When Ta3N5 (Cmcm) is measured, the formation enthalpy is -849.8 kJ/mol, or -1.101 eV/atom (powder, high-temperature oxide melt drop solution calorimetry). Calculations on anosovite-type tantalum(V) nitride with rVV10 yield an energy of formation of -1.1 eV per atom.

Measurements on Zn3As2 (P42/nmc) find a formation enthalpy of -136 kJ/mol, or -0.282 eV/atom. Calculations on zinc arsenide (Zn3As2) (P4_2/nmc, tetragonal) with vdW-DF-cx yield an energy of formation of -0.1 eV per atom.